Computed values

When N2SZr2 (P-3m1) (gap: own, wavelength: 589, thickness: 500) is calculated with r2SCAN with independent particles and r2SCAN's gap, where absorption reaches 1 per μm (remark: by direct transitions alone, 1.40 eV above the indirect gap), the photon energy at which absorption reaches 1 per μm is 2.30 eV.
When InSeTi6 (Pm-3) is calculated with r2SCAN meta-GGA, the formation energy is -0.29 eV/atom.
When GeIrRb (P4/nmm) is calculated with vdW-DF3-opt2, the volume is 25.4 Å³/atom.
We ran HSE06+D3 on CuSbPoI2 (P3m1) and found that its theoretical least direct gap is 0.93 eV, its density is 6.65 g/cm³ and its energy above competing phases is 49 meV/atom.
When Ra2ZrSe4 (Pbam) is calculated with r2SCAN+rVV10, the density is 6.25 g/cm³, the energy above competing phases is 94 meV/atom and the cohesive energy is 4.81 eV/atom.
When stannous sulfate (SnSO4) (Pnma) is calculated with G0W0 with spin-orbit coupling, the theoretical band gap is 6.52 eV.
We ran GGA-PBEsol on B4Fe4Zn (Pmmn) and found that its mean linear thermal expansion at 300 K in the full quasi-harmonic approximation by PBEsol is 10.2 10⁻⁶/K and its share of the positive part of the expansion at 300 K that modes with a negative Grüneisen parameter cancel, by PBEsol is 0.0 %.
When BrCl8Cs3Ge3 (Pmn2_1) is calculated with r2SCAN+rVV10, the magnetic moment is 0.00 μB/atom.
We ran r2SCAN+rVV10 on PtSe4TiTl2 (I4/mcm) and found that its density-of-states mass of the electrons is 0.996 mₑ, its electron mass in the lightest direction is 0.147 mₑ, its electron mass in the heaviest direction is 0.695 mₑ, its electrons' distance to the next band at their edge is 0.35 eV, its density-of-states mass of the holes is 1.105 mₑ and its hole mass in the lightest direction is 0.404 mₑ.
We ran r2SCAN+rVV10 on Na3AlF6 (C2/m) and found that its formation energy is -3.33 eV/atom. As measured, Na3AlF6 (cryolite, monoclinic, P21/c) has a formation enthalpy of -3297 kJ/mol (298 K).
We ran GGA-PBE on SrPt3Sb (P4mm) and found that its volume is 21.7 Å³/atom.
We ran r2SCAN meta-GGA on CaO3Pb2 (I4/mmm) and found that its magnetic moment is 0.00 μB/atom.
When SnYbZn (P6_3mc) is calculated with r2SCAN meta-GGA, the magnetic moment is 0.00 μB/atom.
When MoPt (Pmma) is calculated with GGA-PBEsol, the resistivity at 300 K of a square wire 8 nm wide is 20.3 μΩ cm.
When C15 MgZn2 (Fd-3m) is calculated with GGA-PBEsol, the volume is 15.9 Å³/atom. Experimentally, MgZn2 (P63/mmc) has a volume of 16.23 Å³/atom (diffraction).
When Mg3Sn (I4/mmm) is calculated with r2SCAN meta-GGA, the width of the hyperbolic range of photon energy is 0.00 eV, the chroma C* is 3, the lightness L* is 89, the redness a* is -1, the yellowness b* is -3 and the least plasma energy over polarisations is 6.82 eV.
When F6PbRa2 (Imm2) is calculated with HSE06 hybrid DFT (remark: without LO-TO splitting), the highest zone-center phonon is 303 cm-1.
We ran PBEsol, for the best-conducting or the mean polarisation on B2 ruthenium aluminide (wavelength: 800, thickness: 10) and found that its energy of the lowest plasmon for the best-conducting or the mean polarisation is 22.34 eV.
We ran r2SCAN meta-GGA on Br6Na2Ti (P-31m) and found that its volume is 28.7 Å³/atom.
We ran HSE06 hybrid DFT on N2ThZn (Cmc2_1) and found that its theoretical least direct gap is 2.29 eV.
When B2F7K (C2) is calculated with r2SCAN meta-GGA, the electronic permittivity is 1.75.
We ran r2SCAN meta-GGA on Co3ScZr2 (P-3m1) and found that its theoretical band gap is 0.00 eV.
When B2C2Mg (P-3m1) is calculated with r2SCAN meta-GGA, the volume is 7.4 Å³/atom.
We ran r2SCAN meta-GGA on CF4LuMgN2Na (Pnma) and found that its density is 4.01 g/cm³, its energy above competing phases is 78 meV/atom and its cohesive energy is 5.39 eV/atom.